DFT results

Compound, Symmetry, Case, Method, Remark, Computed energy band gap [eV], observed
beta-SiC, -, -, HSE06@PBE, -, 2.3, "band gap = 2.36 eV (3C, approximate)"
Cd2 S1 Se1, P3m1, under biaxial strain of +0.8% in the (10-10) plane, LDA, -, 0.3, -
monoclinic AgO, -, -, mBJ, "doubtful: the k-points may have missed a band edge, or a crossing of bands", 0.3, band gap = 1.1 eV (upper end of a quoted experimental range)
3R-MoS₂, R3m, "uniaxially strained by +2.4% along [11-20], zero transverse strain", HSE06, -, 1.2, -
rhombohedral BiFeO₃, -, "ε_biax = +3% in the (0001) plane, all other strains zero", PBEsol, -, 0.9, -
Hf1 N4 Sr2 Zr1, C2/m, +1.5% [100] uniaxial strain, HSE06@PBE, -, 1.2, -
In1 N4 Sc3, C2/m, under biaxial strain of -1.5% in the (001) plane, revTPSS, -, 0.6, -
Sr2RuSnO6, P4/mmm, at 8 GPa, PBE, not the ground state, 0.0, -